| Formula | Symmetry | Case | Method | Remark | Result | measured |
|---|---|---|---|---|---|---|
| half-Heusler HfPtGe | F-43m | +2% biaxial strain in the (110) plane | PBEsol | - | K0 148 GPa | - |
| N2NbTi | P4/nmm, no. 129 | - | PBEsol | - | frequency of the lowest Γ-point optical mode (negative values denote imaginary frequencies) 117.0 cm⁻¹ | - |
| antifluorite dilithium sulfide | Fm-3m, no. 225 | at a pressure of 1.5 GPa | AM05 | - | theoretical direct gap Eg,dir 4.530 eV | - |
| ordered AlP0.25Sb0.75 | R3m, no. 160 | lattice parameters set to Al4PAs3 values | PBEsol | doubtful: the gap is so narrow that the bands may be crossed or inverted | theoretical direct gap Eg,dir 0.523 eV | - |
| A15 Ti3Hg | Pm-3n | - | PBEsol | - | K0 132 GPa | - |
| elemental lithium (Li) | Im-3m, no. 229 | initial space group I-43d | LDA | - | electronic density of states near the Fermi level (within about 0.4 eV) 0.484 states/eV per atom | - |
| HfMoSi | P3m1, no. 156 | - | PBE | - | electronic density of states near the Fermi level (within about 0.2 eV) 0.519 states/eV per atom; Fermi velocity averaged over the Fermi surface 4.185 10⁵ m/s | - |
| rock-salt scandium(III) nitride | - | -2.4% biaxial strain parallel to (001) | AM05 | - | volume 10.8 Å³ per atom | unstrained ScN (Fm-3m): volume 10.94 Å³/atom (diffraction) |
| Cu2LaSi2 | I4/mmm, no. 139 | - | PBEsol | - | ρ × λ parallel to the c axis 14.42 10⁻¹⁶ Ω m² | - |
| Hf2N2S | P-3m1 | at 9 GPa | PBEsol | - | theoretical energy gap 0.80 eV | - |
| HfZr2N3 | I4/mmm | - | PET-OMat-S (machine-learned potential) | - | frequency of the lowest Γ-point optical mode (negative values denote imaginary frequencies) 134.2 cm⁻¹ | - |
| calcium boride (CaB6) | Pm-3m, no. 221 | - | PBE | without LO-TO splitting | top zone-centre optical mode 1258 cm⁻¹ | highest zone-centre phonon 1291 cm⁻¹ (13 K, Raman scattering) |
| mercury(II) sulfide (HgS) | P63/mmc, no. 194 | - | PBEsol | - | volume 20.9 Å³ per atom | HgS (F-43m): volume 25.05 Å³/atom (diffraction) |
| rubidium dichloroiodate (RbICl2) | R-3m, no. 166 | lattice parameters set to CsICl2 values | PBEsol | - | theoretical direct gap Eg,dir 2.453 eV | - |
| Al2Hf | P6/mmm, no. 191 | - | PW91 | - | Fermi velocity averaged over the Fermi surface 5.792 10⁵ m/s | - |
| LaMg2 | Fd-3m, no. 227 | - | PET-OMAD-S (machine-learned potential) | - | frequency of the lowest Γ-point optical mode (negative values denote imaginary frequencies) 41.81 cm⁻¹ | - |
| CsPS4Zn | I-4, no. 82 | - | PBEsol | - | volume 29.1 Å³ per atom | - |
| F4HgPb | P4/mmm, no. 123 | - | PBEsol | - | Voigt–Reuss–Hill shear modulus 12.48 GPa; Hill-averaged Young's modulus 35.78 GPa; highest zone-center phonon frequency of the computed cell 345.7 cm⁻¹; Poisson's ratio (Voigt–Reuss–Hill average) 0.433 | - |
| Al2As2InSb | I-4m2, no. 119 | - | PBEsol | - | theoretical energy gap 0.62 eV | - |
| GaHSiSr | P3m1, no. 156 | lattice parameters set to BaGaSiH values | HSE06@PBE | - | theoretical energy gap 1.01 eV | - |
| Ca3CdO4 | Pm-3m, no. 221 | - | PBE+D3 | doubtful: it includes the strain energy of another functional's geometry | mixing enthalpy with respect to Fm-3m CdO and Fm-3m CaO -3.633 meV per atom | - |
| AlB2-type tantalum diboride | - | - | LDA | - | volume 8.8 Å³ per atom | volume 8.93 Å³/atom (diffraction) |
| L12 Ti3Al | Pm-3m | - | PET-OMAD-S (machine-learned potential) | - | K0 104 GPa | Ti3Al (P63/mmc): bulk modulus 113 GPa |
| PdCuSnSb | P3m1 | on the lattice of PdAuSnSb | r2SCAN | - | resistivity–mean free path product in the basal plane 9.966 10⁻¹⁶ Ω m²; ρ × λ parallel to the c axis 15.01 10⁻¹⁶ Ω m² | - |
| calcium carbodiimide (CaCN2) | R-3m, no. 166 | - | LDA | without LO-TO splitting | top zone-centre optical mode 2114 cm⁻¹ | highest zone-centre phonon 2031 cm⁻¹ (powder, IR absorption) |
| rutile-type ruthenia | - | (001) plane strained biaxially by +3%, remaining dimensions unchanged | MACE-MPA-0 (machine-learned potential) | - | E_strained − E_unstrained 26.98 meV per atom; average in-plane stress (σxx + σyy)/2 (tensile > 0) 12.55 GPa | - |
| AlBGa2N4 | P-42m, no. 111 | +1.5% biaxial strain parallel to (001) | rev-vdW-DF2 | - | volume 9.8 Å³ per atom | - |
| cubic BAs | F-43m | +1.2% uniaxial strain along [111] | PET-MAD-S 1.6 (machine-learned potential) | - | E_strained − E_unstrained 1.833 meV per atom; uniaxial stress (tension positive) 3.597 GPa | - |
| K2NiF4-type caesium tetrachlorocadmate | I4/mmm, no. 139 | - | r2SCAN | doubtful | mh* (harmonic average over directions) 0.854 m_0 | - |
| MgZnO2 | R-3m | -1.6% uniaxial strain along [1-100] | PBEsol | without LO-TO splitting | top zone-centre optical mode 540 cm⁻¹ | - |
| MoNW | I41md, no. 109 | - | PBEsol | - | ΔHf -0.32 eV/atom | - |
| NaPSn | P63mc, no. 186 | - | LDA | - | volume 24.1 Å³ per atom | - |